Crystal & Space group & Case & Method & Remark & Result & measured \\
\hline
CaLi$_{4}$O & P3m1 & - & r2SCAN & - & calculated energy gap 0.0 eV & - \\
Ba$_{24}$Mo$_{8}$O$_{47}$S & P1 & - & HSEsol & - & formation energy -2.7 eV/atom & - \\
As$_{2}$GaInTe$_{2}$Zn$_{2}$ & Pm & - & G0W0 with spin-orbit coupling & - & calculated energy gap 1.2 eV & - \\
Y6O6(CN2)2Te & P-3m1 & - & a fit to the RPA's screening (on r²SCAN's bands) & - & range-separation parameter μ 1.35 Å⁻¹ & - \\
AsCrNb$_{10}$Te$_{15}$V & Pm & - & r2SCAN & the magnetic order is undecided & largest atom-resolved magnetic moment 3.00 μ_B; magnetisation μ$_{0M}$ 0.06 T; unsigned degree of spin polarisation at E$_{F}$ 6 %; energy advantage of parallel spin alignment over the best alternative arrangement 2 meV per magnetic atom & - \\
As$_{6}$BeSi$_{3}$Zn$_{2}$ & Fdd2 & - & r2SCAN & - & shear elastic modulus 53 GPa; tensile modulus 130 GPa & - \\
NbNi4IrCuTe2 & C2/m & - & r2SCAN & - & formation energy -0.3 eV/atom & - \\
N$_{4}$Si$_{2}$W & R3m & - & r²SCAN+rVV10 & - & formation energy -1.2 eV/atom & - \\
Ni$_{8}$Pd & I4/mmm & - & r2SCAN & - & formation energy 0.0 eV/atom & - \\
WC-type TeZr & - & - & r²SCAN+rVV10 & - & magnetic moment 0.0 Bohr magnetons per atom & - \\
Si$_{2}$Ti$_{2}$V & P4/mbm & - & r2SCAN & - & shear elastic modulus 117 GPa; tensile modulus 279 GPa & - \\
CoGa$_{4}$Mg & Pmma & - & r²SCAN+rVV10 & - & mean atomic volume 16 Å³ per atom & - \\
rock-salt MnO & Fm-3m & - & r²SCAN+U & - & D$_{calc}$ 5.38 g cm⁻³; energy above the convex hull of competing phases -60 meV atom⁻¹ & density 5.44 g/cm³ (given as specific gravity) \\
Cs2AuH2 & P21/m & (11-1) surface & r²SCAN+rVV10 & perhaps lowered by a distortion & surface formation energy 0.2 J/m2 & - \\
S$_{8}$V$_{5}$ & C2/m & - & PBEsol & the magnetic order is undecided & magnetic moment 0.0 Bohr magnetons per atom & - \\
CaK$_{3}$Mn$_{4}$O$_{16}$SrY$_{3}$ & P2$_{1}$ & - & r2SCAN & - & largest atom-resolved magnetic moment 2.35 μ_B; magnetisation μ$_{0M}$ 0.00 T; energy advantage of parallel spin alignment over the best alternative arrangement -1.5 meV per magnetic atom & - \\
Bi$_{5}$O$_{5}$Sc$_{9}$ & P4/n & compare: mixture & RPBE against the same mixture relaxed again & - & RPBE energy relative to the mixture of competing phases 32 meV atom⁻¹ & - \\
Al$_{6}$S$_{13}$Zn$_{4}$ & I-43m & - & r2SCAN & - & magnetic moment 0.0 Bohr magnetons per atom & - \\
Gd2Mo3O12 & Pba2 & - & r2SCAN & - & mean atomic volume 17 Å³ per atom & volume 17.03 Å³/atom (diffraction) \\
HfO$_{4}$Zr & P2$_{1}$/c & - & r²SCAN+rVV10 & - & D$_{calc}$ 7.31 g cm⁻³; energy above the convex hull of competing phases 65 meV atom⁻¹; cohesive energy E$_{c}$ 7.78 eV/atom & - \\
As$_{2}$CuY & P4/nmm & (102) surface & r²SCAN+rVV10 & - & work function φ 4.0 eV & - \\
CuHfNi$_{4}$ & F-43m & - & r2SCAN & - & average energy of a set of vacancies 1.99 eV & - \\
Li$_{2}$MgN$_{4}$Zr$_{2}$ & R-3m & - & r2SCAN & - & shear elastic modulus 125 GPa; tensile modulus 299 GPa & - \\
CeSb$_{2}$Th & R-3m & - & r2SCAN & the magnetic order is undecided & magnetic moment 0.0 Bohr magnetons per atom & - \\
AlIn$_{2}$Pd$_{5}$ & Pbam & - & r2SCAN & - & formation energy -0.7 eV/atom & - \\
O$_{20}$PbSn$_{9}$ & Cmmm & - & r²SCAN+rVV10 & - & bulk modulus B 206 GPa & - \\
Bi2OS2 & P4/nmm & - & HSE06 & - & calculated direct band gap 1.28 eV & band gap 0.99 eV (tetragonal layered, CeOBiS2 type, powder, diffuse reflectance) \\
Fe$_{3}$Si$_{2}$Ti & P-3m1 & - & r2SCAN & - & formation energy -0.4 eV/atom & - \\
BeWO4 & P63mc & (21-30) surface & r2SCAN & perhaps lowered by a distortion & surface formation energy 0.4 J/m2 & - \\
Ge$_{6}$IrY$_{2}$ & Cmce & - & r2SCAN & - & calculated energy gap 0.0 eV & - \\
CoPdPt$_{2}$ & R-3m & - & r2SCAN & - & magnetic moment 0.8 Bohr magnetons per atom & - \\
HfN$_{2}$Sn & P-3m1 & ISPIN = 1 & HSE06 & - & formation energy -0.7 eV/atom & - \\